First-principles data

InSnBr3 (R3c), Pb substituting for In, 1 in 6 / MS1 / theoretical width of the largest electronic gap close to E_F 1.445 eV / theoretical occupied-unoccupied gap 0.000 eV
LiHAlPO5 (P-1), Si substituting for Al (site 1 of 2), 1 in 4 / r2SCAN+rVV10 / theoretical width of the largest electronic gap close to E_F 4.932 eV / theoretical occupied-unoccupied gap 0.421 eV
trigonal MgS3Zn2 (#157), Br-for-S substitution (BrS) (next to 4 Zn), substituted fraction x = 1/18 / HSE06 / theoretical width of the largest electronic gap close to E_F 3.516 eV / theoretical occupied-unoccupied gap 0.000 eV
orthorhombic MgO3V (#63) / GW (G₀W₀@r2SCAN) (remark: doubtful) / theoretical width of the largest electronic gap close to E_F 3.710 eV
orthorhombic Mo3S2Te6W (#25) / LDA / theoretical width of the largest electronic gap close to E_F 0.529 eV / theoretical occupied-unoccupied gap 0.529 eV
tetragonal germanium disulfide (GeS2) (#122) / DD-RSH-CAM / theoretical width of the largest electronic gap close to E_F 4.347 eV / theoretical occupied-unoccupied gap 4.347 eV; vs observed: GeS2 (amorphous): optical gap = 3.07 eV
K2Li2SeTe (P4mm), neutral Se vacancy, 48-atom cell / r2SCAN+D4+SOC / theoretical width of the largest electronic gap close to E_F 1.802 eV / theoretical occupied-unoccupied gap 1.206 eV
NaCoNi2O6 (C2/m), neutral O vacancy (site 2 of 2), 30-atom cell / r2SCAN50 / theoretical width of the largest electronic gap close to E_F 3.273 eV / theoretical occupied-unoccupied gap 3.273 eV
monoclinic Al3As3In2P2 (#8) / DD-RSH-CAM / theoretical width of the largest electronic gap close to E_F 2.099 eV / theoretical occupied-unoccupied gap 2.099 eV
Bi2Sb2SeTe5 (Cm), Br substituting for Te (site 3 of 5), 1 in 15 / r2SCAN+D4 / theoretical width of the largest electronic gap close to E_F 0.511 eV / theoretical occupied-unoccupied gap 0.000 eV
tetragonal Hg4Se5Zn (#119), Cd-for-Zn substitution (CdZn), substituted fraction x = 1/5 / HISS / theoretical width of the largest electronic gap close to E_F 0.514 eV / theoretical occupied-unoccupied gap 0.514 eV
trigonal HfS2Se2Zr (#156), Te-for-Se substitution (TeSe) (site 4 of 4), substituted fraction x = 1/16 / r2SCAN+D3(BJ)-ATM / theoretical width of the largest electronic gap close to E_F 0.545 eV / theoretical occupied-unoccupied gap 0.545 eV
1T-tin diselenide, Ag-for-Sn substitution (AgSn), substituted fraction x = 1/9 / HSE06 / theoretical width of the largest electronic gap close to E_F 0.759 eV / theoretical occupied-unoccupied gap 0.000 eV; vs observed: SnSe2 (P-3m1): band gap = 1.0 eV (n-type)
hexagonal CuKS (#194) / vdW-DF2 / theoretical width of the largest electronic gap close to E_F 0.478 eV / theoretical occupied-unoccupied gap 0.478 eV
tetragonal BaFGaO4Sr2 (#140), Pb-for-Ga substitution (PbGa), substituted fraction x = 1/4 / r2SCAN / theoretical width of the largest electronic gap close to E_F 1.794 eV / theoretical occupied-unoccupied gap 0.648 eV
triclinic Ca2MoN3 (#2), O-for-N substitution (ON) (site 2 of 3), substituted fraction x = 1/18 / HSE06 (remark: doubtful) / theoretical width of the largest electronic gap close to E_F 1.167 eV
monoclinic Cd5MgS2Te4 (#8), neutral Te vacancy (VTe) (site 3 of 4), periodic cell with 24 atoms / HSE06 / theoretical width of the largest electronic gap close to E_F 1.483 eV / theoretical occupied-unoccupied gap 1.483 eV
monoclinic C8Si5Ti3 (#6), neutral Si vacancy (VSi) (site 5 of 5), periodic cell with 32 atoms / HISS (remark: doubtful: the cell, or its vacuum, may be too small for this result) / theoretical width of the largest electronic gap close to E_F 1.487 eV / theoretical occupied-unoccupied gap 1.487 eV
K2TlGaF6 (R-3), Cl substituting for F, 1 in 18 / B1WC / theoretical width of the largest electronic gap close to E_F 5.986 eV / theoretical occupied-unoccupied gap 5.986 eV
monoclinic cobalt metaborate (CoB2O4) (#15), Ga-for-Co substitution (GaCo), dopant: Ga, 25% / TM (remark: not the ground state) / theoretical width of the largest electronic gap close to E_F 0.904 eV / theoretical occupied-unoccupied gap 0.708 eV
PbBi3Fe3TiO12 (P1) / SCAN+rVV10 (remark: not the ground state) / theoretical width of the largest electronic gap close to E_F 1.126 eV / theoretical occupied-unoccupied gap 1.126 eV
trigonal BiF6HgNa (#143), neutral F interstitial (F_i), periodic cell with 27 atoms / WC (remark: doubtful) / theoretical width of the largest electronic gap close to E_F 2.787 eV
monoclinic IrO4Rb4 (#12), neutral O interstitial (O_i), periodic cell with 36 atoms / HSE06 (remark: doubtful) / theoretical width of the largest electronic gap close to E_F 1.566 eV
orthorhombic Ba2O5W (#62), Rb-for-Ba substitution (RbBa) (site 1 of 2), substituted fraction x = 1/8 / DD-r2SCANH / theoretical width of the largest electronic gap close to E_F 3.539 eV / theoretical occupied-unoccupied gap 0.895 eV / net spin magnetisation per cell 1 μB / largest single-site spin moment (m_max) 0.345 μB; vs observed: undoped Ba2O5W (Pnma): band gap = 3.9 eV (powder, UV-vis diffuse reflectance)
monoclinic MnO4Ti (#14), P-for-O substitution (PO) (next to 1 Mn and 2 Ti), substituted fraction x = 1/24 / AM05 / theoretical width of the largest electronic gap close to E_F 0.381 eV / theoretical occupied-unoccupied gap 0.381 eV
monoclinic As4In2Sr3 (#12), neutral In vacancy (VIn), periodic cell with 27 atoms / r2SCAN+D4 / theoretical width of the largest electronic gap close to E_F 0.895 eV / theoretical occupied-unoccupied gap 0.000 eV
Sn2BiTaO6 (R3) / HSE06 / theoretical width of the largest electronic gap close to E_F 2.906 eV / theoretical occupied-unoccupied gap 2.906 eV
tetragonal AgAuH6Rb2 (#139), Pt-for-Au substitution (PtAu), substituted fraction x = 1/4 / HSE06 / theoretical width of the largest electronic gap close to E_F 2.586 eV / theoretical occupied-unoccupied gap 0.000 eV
tetragonal Hg3MgSe4 (#121), Ga-for-Hg substitution (GaHg) (site 1 of 2), substituted fraction x = 1/12 / HSE06 / theoretical width of the largest electronic gap close to E_F 0.676 eV / theoretical occupied-unoccupied gap 0.000 eV
K5AuO2Te (P4/mmm), neutral Te-on-Au antisite, 36-atom cell / r2SCAN / theoretical width of the largest electronic gap close to E_F 1.832 eV / theoretical occupied-unoccupied gap 0.000 eV
rock-salt BaO (Fm-3m), P substituting for O, 1 in 16 / r2SCAN+D3(BJ) / theoretical width of the largest electronic gap close to E_F 1.500 eV / theoretical occupied-unoccupied gap 0.000 eV; vs observed: undoped BaO (Fm-3m): band gap = 3.95 eV
orthorhombic Ge15Si (#42), Ga-for-Ge substitution (GaGe) (site 4 of 5), substituted fraction x = 1/30 / HSE06 / theoretical width of the largest electronic gap close to E_F 0.662 eV / theoretical occupied-unoccupied gap 0.000 eV